Q: What does DFT (PBEsol) give for Ni2Co3Ru5 [Amm2] (Amm2 order with 50% unlike pairs)?
A: The density is 11.21 g/cm³, the mean distance to the nearest neighbour is 2.510 Å, the lattice constant a is 3.646 Å, the lattice constant b is 3.646 Å and the lattice constant c is 17.82 Å.

Task: estimate the DFT (PBEsol) result for cubic BeTiIrAl [F$\bar{4}$3m] (remark: doubtful).
Answer: mean electronic relative permittivity 24.11 and long-wavelength refractive index (mean over directions) 4.910

When C11H20N2O3 (P1) at ambient pressure is measured, the volume is 8.64 Å³/atom (298 K, diffraction).
Q: What does r²SCAN+D4 give for C11H20N2O3 [P1] (at 4 GPa)?
A: The volume is 7 Å³ per atom.

Q: What does DFT (r2SCAN) give for Ga2In2As3Sb [P3m1]?
A: The elastic Debye temperature is 268.4 K.

Q: What does HSE06+D3 give for Xe [Im-3m] (+3.6% shear strain between [001] and [110])?
A: The mean electron mass is 0.46 electron masses.

When PdS (P42/m) is measured, the band gap is 1.6 eV (approximate, n-type).
Q: What does hybrid DFT (HSE06) give for vysotskite (PdS) [P42/m] (-1.2% uniaxial strain along [100])?
A: The calculated band gap is 0.8 eV.

Q: What does hybrid DFT (HSE06) give for tetragonal ZnAt$_{2}$ [I$\bar{4}$2d]?
A: The calculated band gap is 2.8 eV.

Experiment gives CH6BF4N3 (R3m) a = 7.452, c = 9.105 Å (diffraction).
Q: What does HSE06+D3 give for rhombohedral CH$_{6}$BF$_{4}$N$_{3}$ [R3m] (remark: doubtful: the pseudopotential, basis or grid may have caused an error)?
A: The lattice constant a is 7.372 Å, the lattice constant c is 8.559 Å and the density is 1.816 g/cm³.